InN in F-43m | DFT (PBE) | cell volume per atom 16.3 Å3/atom [expt.: InN (P63mc): volume 15.39 Å³/atom (diffraction)]
GeSi5N8 in Pm | DFT (PBEsol) | cell volume per atom 10.8 Å3/atom
GaAlNP in Pmn21 | DFT (r2SCAN) | cell volume per atom 15.2 Å3/atom
Te5Se3 in Pm-3m | PET-OMAD-S (machine-learned potential) | cell volume per atom 27.4 Å3/atom
rhombohedral NaNbO3 in R3c | DFT (PBE) | cell volume per atom 12.4 Å3/atom [expt.: volume 11.93 Å³/atom (84 K, diffraction)]
CuSnO2 in P4/nmm | SevenNet-l3i5 (machine-learned potential) | cell volume per atom 16.5 Å3/atom
CoAuSe4 in P2_1/c | SevenNet-l3i5 (machine-learned potential) | cell volume per atom 19.8 Å3/atom
TiVCN in P4/mmm | DFT (r2SCAN) | cell volume per atom 9.3 Å3/atom
InGa2Bi3 in I-4m2 | DFT (PBE) | cell volume per atom 35.6 Å3/atom
Y3In3AlGaN8 in Cm | DFT (PBE) | cell volume per atom 12.9 Å3/atom
Fe3Ni5 in Amm2 | EAM (force field) | cell volume per atom 11.2 Å3/atom
LaScTa2O8 in I-4 | DFT (PBE) | cell volume per atom 12.8 Å3/atom